Computed values

Calculations on PbThI6 (P-31c) with DD-r²SCANH with spin-orbit coupling yield a theoretical band gap of 3.96 eV.
With r2SCAN, we obtain for Ti₁₆NbRu₁₅ (No. 225) a bulk modulus of 223 GPa.
With r²SCAN+rVV10, we obtain for chalcopyrite CuBSe2 (I-42d) a volume of 16.7 Å³ per atom.
With r2SCAN, we obtain for CsNb₄O₁₀ (No. 14) a bulk modulus of 42 GPa.
With a learned potential, on a structure that the potential relaxed and DFT didn't, we obtain for Lu₄Zr₁₅N₂₀ (No. 166) a volume by a learned potential, on a structure that it relaxed and DFT didn't of 12.19 Å³ per atom, a formation energy by a learned potential, on a structure that it relaxed and DFT didn't of -1.852 eV per atom and an energy above rivals by a learned potential, on a structure that it relaxed and DFT didn't of 60 meV per atom.
Calculations on CsLi₄AlAs₂S (No. 64) with r²SCAN+rVV10 yield a bulk modulus of 32 GPa.
With r²SCAN+rVV10, we obtain for InZrTe (No. 129) an energy of formation of -0.72 eV per atom.
Calculations on InGaN₂ (No. 33) with DD-RSH-CAM with spin-orbit coupling yield a theoretical band gap of 1.93 eV. Experiment gives In0.5Ga0.5N (alloy, wurtzite, P63mc) a band gap of 1.75 eV (film, 295 K, optical absorption).